Computed values

AlNa3P2 in C2/c, #15, neutral V_Na center (6-fold site), 24-atom simulation cell by PBEsol -> calculated widest gap in the density of states around EF 1.490 eV, calculated HOMO-LUMO gap 0.000 eV
Zn5MgO6 in R3, #146 by PBEsol -> calculated widest gap in the density of states around EF 0.890 eV, calculated HOMO-LUMO gap 0.890 eV
SnTiSrBaO6 in Pmm2, #25, neutral H_i center, 30-atom simulation cell by HSE06 -> calculated widest gap in the density of states around EF 3.507 eV, calculated HOMO-LUMO gap 0.862 eV, net spin magnetic moment per cell 1 Bohr magnetons, largest local spin magnetic moment μ_spin 0.491 Bohr magnetons
Mo2Se3Te in Pmn21, #31 by PBE+D3(BJ) -> calculated widest gap in the density of states around EF 0.700 eV, calculated HOMO-LUMO gap 0.700 eV [observed: Mo2Se3Te (alloy, P63/mmc): optical gap = 1.42 eV (1 layer, photoluminescence peak)]
GaInN2 in Cm, #8, Ge_Ga center (site 2 of 3), 1 in every 9 substituted by r2SCAN -> calculated widest gap in the density of states around EF 0.648 eV, calculated HOMO-LUMO gap 0.000 eV [observed: In0.5Ga0.5N (alloy, wurtzite, P63mc): band gap = 1.75 eV (film, 295 K, optical absorption)]
Ge2Y2Te5 in P-3m1, #164, neutral V_Te center (next to 3 Y), 36-atom simulation cell by WC (remark: doubtful) -> calculated widest gap in the density of states around EF 0.702 eV
PAsO4 in Pnma by LDA -> calculated widest gap in the density of states around EF 4.818 eV, calculated HOMO-LUMO gap 4.818 eV
Ga3InS6 in R3, #146, neutral In_Ga center (site 3 of 3), 30-atom simulation cell by PBE -> calculated widest gap in the density of states around EF 0.327 eV, calculated HOMO-LUMO gap 0.327 eV
Y2La4O9 in P-1, #2, neutral V_O center (site 5 of 5), 30-atom simulation cell by HSE06@PBE -> calculated widest gap in the density of states around EF 3.688 eV, calculated HOMO-LUMO gap 1.502 eV
InGa3O6 in Cm by HSE06@PBE -> calculated widest gap in the density of states around EF 3.205 eV, calculated HOMO-LUMO gap 3.205 eV [observed: (In0.25Ga0.75)2O3 (alloy): band gap = 4.55 eV (film)]
wulfenite (PbMoO4) in I41/a by PBE0 -> calculated widest gap in the density of states around EF 4.562 eV, calculated HOMO-LUMO gap 4.562 eV
InAlPAs in P3m1 by optB86b-vdW -> calculated widest gap in the density of states around EF 0.606 eV, calculated HOMO-LUMO gap 0.606 eV
InY2N3 in P-3m1, #164, neutral Y_In center, 24-atom simulation cell by HSE06@PBE -> calculated widest gap in the density of states around EF 2.143 eV, calculated HOMO-LUMO gap 2.143 eV
Zn5CdS6 in P3m1, #156, neutral V_S center (site 3 of 6), 36-atom simulation cell by HSE06@PBE -> calculated widest gap in the density of states around EF 2.389 eV, calculated HOMO-LUMO gap 2.389 eV
InSc2N3 in P-3m1, #164, neutral V_In center, 48-atom simulation cell by HSE03 -> calculated widest gap in the density of states around EF 1.694 eV, calculated HOMO-LUMO gap 0.000 eV, largest local spin magnetic moment μ_spin 0.118 Bohr magnetons
Al2AsSb in P3m1, #156, P_As center, 1 in every 9 substituted by PBEsol -> calculated widest gap in the density of states around EF 0.267 eV, calculated HOMO-LUMO gap 0.267 eV